First-principles data

## DyCo₃Ga₂ (P6/mmm)
PBE results
remark: 4f levels left out
theoretical gap between filled and empty bands at the mesh's k-points, which can be wider than the band gap (0 if under 0.1 eV): 0.00 eV

## CdZnSi (P-6m2)
optB88-vdW results
theoretical band gap: 0.00 eV

## BaCr₃Mn₄O₁₂ (R-3)
PBE+U results
lattice constant a: 10.63 Å
lattice constant c: 6.654 Å

## Li₆NI₃ (I4/m)
r²SCAN results
theoretical band gap: 3.07 eV

## WSiAs (P4/nmm), lattice fixed to that of TaSiAs
PET-OMAD-S (machine-learned potential) results
remark: without LO-TO splitting
highest zone-center phonon frequency: 444 cm⁻¹

## Cs₂PbSnBr₆ (P4/mmm)
HSE06@PBE results
theoretical smallest direct gap: 1.672 eV

## h-boron nitride, applied [1-100]–[11-20] shear of +3.38%
rev-vdW-DF2 results
remark: without LO-TO splitting
highest zone-center phonon frequency: 1366 cm⁻¹
expt.: unstrained BN (hexagonal, AA' stacking, P63/mmc): highest zone-centre phonon = 1367 cm⁻¹ (infrared spectroscopy)

## SmNiSi₃ (Cmmm)
PBE results
volume: 16.9 Å³ per atom